DFT results

According to HSE06, SrCa$_2$In$_2$As$_4$ [P1, no. 1] (P1 ordered phase) (remark: doubtful: it includes the strain energy of another functional's geometry) has an energy relative to the C2/m order of 7.144 meV/atom.

According to RPA@PBEsol, RuZrNbN$_2$ [R3m, no. 160] (remark: doubtful: it includes the strain energy of another functional's geometry) has an energy of formation of -0.76 eV/atom.

At the rev-vdW-DF2 level, MgC$_2$ [P4$_2$/mnm, no. 136] shows a shear modulus (Hill average) of 27.43 GPa, a Young's modulus (Hill average) of 74.00 GPa, an elastic constant C11 of 134.7 GPa, an elastic constant C12 of 121.1 GPa and an elastic constant C13 of 35.75 GPa.

At the BEEF-vdW level, Mo$_3$MnSn$_2$C$_2$ [P3m1, no. 156] shows a density of states within about 0.2 eV of the Fermi level of 0.756 states/eV per atom, a spin polarisation near the Fermi level of -16.15 % and a largest spin moment on one atom of 2.367 μB.

According to PBEsol, Na$_2$PdS$_2$ [Cmc2$_1$, no. 36] has a volume of 19.7 Å³/atom.

At the HSE06 level, TiPtGe [P4/nmm, no. 129] (under biaxial strain of +2.25% in the (001) plane) shows a density of states within about 0.2 eV of the Fermi level of 0.249 states/eV per atom.

Experiment gives unstrained SnSe (orthorhombic distorted rocksalt) a band gap of 0.9 eV. According to LDA, β-SnSe ((001) biaxial strain, ε$_∥$ = +3%, ε$_⊥$ = 0) has a calculated band gap of 0.28 eV.

According to G0W0+BSE, Ga2BN3 [Imm2] (at 5 GPa) has a refractive index at 589 nm with excitons of 2.388.

At the HSE06 level, RuPd$_3$Ni$_2$Si$_3$ [Amm2, no. 38] shows a volume of 12.9 Å³/atom.

At the optB88-vdW level, CaV$_2$Se$_4$ [Pnma, no. 62] (remark: doubtful: the average over energy may be far from the value at the Fermi level itself, and can even change the other way) shows a density of states within about 0.4 eV of the Fermi level of 0.717 states/eV per atom.

Experimentally, unstrained RuGa2 (Fddd) has a band gap of 0.36 eV (polycrystal, 95% dense, Arrhenius fit of resistivity above 500 K). According to GW (G0W0@r²SCAN), RuGa$_2$ [Fddd, no. 70] (under biaxial strain of -0.5% in the (001) plane) has a calculated band gap of 0.87 eV.

According to HSE06, NaLi$_2$Ba$_3$SbBi$_2$ [Ima2, no. 46] (remark: doubtful: it includes the strain energy of another functional's geometry) has an energy relative to the Amm2 order of 3.390 meV/atom.

According to MACE-MPA-0 (machine-learned potential), Lu$_3$PdNi$_2$ [P4/mmm, no. 123] has a bulk modulus of 94 GPa.

According to HISS, Pt$_2$Pd$_3$Si$_4$ [P3m1, no. 156] (with the lattice vectors of Pt$_2$Ni$_3$Si$_4$) (remark: doubtful: it relaxed to a cell whose proportions differ from the given one's by over 8%) has a density of states within about 0.2 eV of the Fermi level of 0.270 states/eV per atom.

At the MACE-MPA-0 (machine-learned potential) level, Mn$_5$Ga$_2$C$_3$ [R$\bar{3}$m, no. 166] shows a bulk modulus of 120 GPa.

At the r²SCAN level, CoZn [Pmmn, no. 59] (remark: doubtful) shows a volume of 12.1 Å³/atom.